## ordered Rb₁.₅K₀.₅ZnPb (#6), -2.25% biaxial strain in the (001) plane
PET-OMAD-S (machine-learned potential) results
volume: 38.2 Å³ per atom

## Hf3Sc2In3 (Immm)
HSE03 results
volume: 22.2 Å³ per atom

## CsCl-type PdAl, +1% uniaxial strain along [111]
HISS results
volume: 14.2 Å³ per atom

## NbVN₂ (#25), +1.5% uniaxial strain along [010]
r2SCAN results
volume: 9.8 Å³ per atom

## PdBiSn (#160)
r2SCAN results
volume: 24.6 Å³ per atom

## Mg3CdPbO6 (R3m)
PET-OMat-S (machine-learned potential) results
volume: 14.2 Å³ per atom

## Sr2Zn3GaSn4 (P-4m2)
PET-MAD-S 1.6 (machine-learned potential) results
volume: 24.8 Å³ per atom

## Cu₂InBSe₄ (#39)
PET-OMat-S (machine-learned potential) results
volume: 21.2 Å³ per atom

## Sr₂Ag₂PtO₂Se₂ (#139)
PBEsol results
volume: 18.4 Å³ per atom

## Li₄RhAg₃ (#166)
vdW-DF-C09 results
volume: 14.0 Å³ per atom

## AlB2-type plutonium diboride (#191), +2% uniaxial strain along [0001]
r2SCAN results
remark: not the ground state
volume: 12.0 Å³ per atom
expt.: unstrained PuB2 (P6/mmm): volume 11.38 Å³/atom (diffraction)

## ordered Cd₀.₂₅Mg₀.₇₅S₀.₆₂₅Te₀.₃₇₅ (#156)
PBEsol results
volume: 26.7 Å³ per atom

## LaYbSe₂S (#36)
r2SCAN results
volume: 25.9 Å³ per atom

## NiAgPd₂In₂ (#156)
PBEsol results
volume: 15.9 Å³ per atom

## PtAgBr6 (C2/m)
r2SCAN+D3(BJ) results
volume: 28.9 Å³ per atom

## RuCoIr₆ (#123), at 2.5 GPa
r2SCAN results
volume: 13.6 Å³ per atom